platinum monosulfide [No. 216]; r2SCAN; average volume per atom 19.4 Å³ per atom; vs observed: PtS (P42/mmc): volume 18.36 Å³/atom (diffraction)
WMo₂VO₈ [No. 10]; PBEsol; average volume per atom 10.5 Å³ per atom